Simulation summary

Ag$_3$TiF$_7$ (R3m, rhombohedral) / DFT (PBEsol) / lattice parameter along the a axis 7.183 Å / c-axis length 9.621 Å / mass per unit volume 5.845 g/cc / average nearest-neighbor distance 2.048 Å / average distance d$_{avg}$ from Ag to the 9 nearest atoms 2.583 Å
A15 V$_3$Au / r2SCAN meta-GGA / V/N 14 A^3/atom [measured: V3Au (Pm-3m): volume = 15.57 Å³/atom (diffraction)]
RhIn$_2$ (P4/mmm, tetragonal) / DFT (PBEsol) / direction-averaged ρλ 10.86 10⁻¹⁶ Ω m² / ρ$_{0λ}$ within the basal plane 8.822 10⁻¹⁶ Ω m² / ρλ along the c-axis 20.20 10⁻¹⁶ Ω m² / Poisson's ratio from the Hill-averaged bulk and shear moduli 0.310 / v$_L$ (polycrystal) 4.437 km s⁻¹ / polycrystalline transverse sound velocity 2.330 km s⁻¹
LaAg2Pt3 (Cmmm) / r2SCAN meta-GGA / λ$_e$-ph 0.307 / electronic MFP λ$_e$ (T = 300 K) 10.57 nm